Computed values

tetragonal Cu3AsS4, +2% uniaxial strain parallel to [100]; HSE06 hybrid DFT (remark: doubtful); calculated smallest direct gap 1.216 eV [measured: unstrained Cu3AsS4 (I-42m): band gap = 1.2 eV]